DFT results

Calculations on a (010)-oriented ZnHgMg2O4 surface in Amm2, no. 38 (12.0 Å slab) with r2SCAN yield an IP of 5.7 eV. Calculations on a (001)-oriented rock-salt potassium iodide surface (10.8 Å slab) with HSE06@PBE yield an IP of 6.4 eV. Experiment gives KI (Fm-3m) an ionisation energy of 7.19 eV (photoelectric threshold). Calculations on a sheet of Bi6Sb2SeS11 with PBEsol (remark: doubtful: the k-points may have missed a band edge, or a crossing of bands) yield an IP of 6.1 eV. Calculations on a (001) slab of ScN (scandium nitride) (roughly 11 angstroms thick) with LAK yield an IP of 3.8 eV. Calculations on an atomically thin sheet of rhombohedral bismuth(III) selenide in R-3m, no. 166 (layer count 1) with PBE+D3(BJ) yield an IP of 5.9 eV. Calculations on a (010)-oriented GeSnO4 surface in Cmmm, no. 65 (10.0 Å slab) with LDA yield an IP of 7.5 eV. Calculations on an atomically thin sheet of MoWS4 in Cm, no. 8 (layer count 1) with PBE+rVV10L yield an IP of 5.8 eV. Calculations on a sheet of SnSb2Te4 in R-3m (1 layer) with r²SCAN+rVV10 yield an IP of 4.9 eV. Calculations on a neutral Se vacancy defect (v_Se) (next to 1 Bi and 5 Sb) in a sheet of BiSb3Se2Te4 (20-atom supercell) with LAK yield an IP of 4.4 eV. With LDA, we obtain for a (11-20)-oriented CuPt-type GaInP2 surface (8.1 Å slab) an IP of 5.5 eV. Calculations on a (11-20)-oriented HgCdSTe surface in P3m1, no. 156 (8.7 Å slab) with HSE06 yield an IP of 5.8 eV. Calculations on an atomically thin sheet of orthorhombic germanium monosulfide (3-layer slab) with vdW-DF yield an IP of 5.1 eV. As measured, GeS (orthorhombic (GeS-type, Pnma)) has an ionisation energy of 5.7 eV (photoemission). With HSE06, we obtain for a (10-10)-oriented B4 magnesium oxide surface (5.7 Å slab) an IP of 6.7 eV. When MgO (Fm-3m) is measured, the ionisation energy is 9.1 eV (UPS). Calculations on a (110)-oriented 3C-silicon carbide surface in F-43m, no. 216 (H-terminated 12.4 Å slab) with LDA yield an IP of 5.2 eV. With PBEsol, we obtain for the (010) surface of Li2TiO3 in Immm (5.9 Å film) an IP of 4.9 eV. Calculations on the (001) surface of Li2PtF6 (lithium hexafluoroplatinate(IV)) in P42/mnm, no. 136 (13.7 Å slab) with PBEsol yield an IP of 6.9 eV. With LDA, we obtain for the (001) surface of CaI2 (calcium iodide) in Pnnm, no. 58 (6.8 Å slab) an IP of 5.8 eV. Calculations on an atomically thin sheet of ZrHf4S10 in C2/m, no. 12 (layer count 1) with LDA yield an IP of 6.4 eV. Calculations on a (10-10)-oriented WZ aluminum arsenide surface (14.0 Å slab) with PBE+D3(BJ)+SOC yield an IP of 5.3 eV. When AlAs (F-43m) is measured, the ionisation energy is 6 eV. With LDA, we obtain for an atomically thin sheet of GeBiSbTe4 in R3m, no. 160 (layer count 1) (remark: doubtful) an IP of 4.8 eV. Calculations on a (11-20)-oriented GeSiCSn surface in P3m1, no. 156 (7.5 Å slab) with PBE yield an IP of 4.6 eV. With PBE, we obtain for a (11-20)-oriented wurtzite aluminum nitride surface in P63mc, no. 186 (4.7 Å slab) an IP of 5.4 eV. In the lab, AlN (P63mc) shows an ionisation energy of 9.5 eV (air-exposed epitaxial film, unchanged after sputter and anneal, synchrotron ARUPS). Calculations on the (11-20) surface of K2Pb2PSb in P3m1 (6.7 Å film) with HSE06@PBE yield an IP of 3.7 eV. With PBEsol, we obtain for a (010)-oriented AlSc3N4 surface in P21/m, no. 11 (7.7 Å slab) an IP of 3.4 eV. Calculations on a (010)-oriented GeSi2N4 surface in P21/m, no. 11 (5.9 Å slab) with HSE06 yield an IP of 7.0 eV. Calculations on a (010)-oriented CuAgS2 surface in P21/c, no. 14 (7.0 Å slab) with PBE yield an IP of 5.3 eV. Calculations on an atomically thin sheet of GaInSe2 in R3m, no. 160 (2-layer slab) with HSE06@PBE (remark: doubtful) yield an IP of 6.1 eV. Calculations on a (11-20)-oriented Al2LiNaS4 surface in P3m1, no. 156 (9.6 Å slab) with HSE06@PBE yield an IP of 6.5 eV. With MS2, we obtain for an atomically thin sheet of GaInSSe in R3m, no. 160 (3-layer slab) an IP of 5.9 eV. Calculations on an atomically thin sheet of AsSbSe2Te in R3m, no. 160 (3-layer slab) with PBE+D3 (remark: doubtful) yield an IP of 5.2 eV. Calculations on a (110) slab of Cd2As2O7 (cadmium pyroarsenate) (about 11 Å thick, with sulfur in place of the outermost oxygen) with PBE0@PBE yield an IP of 8.2 eV. Calculations on a (11-20)-oriented Al3YN4 surface in P3m1, no. 156 (8.2 Å slab) with HSE06 yield an IP of 5.2 eV.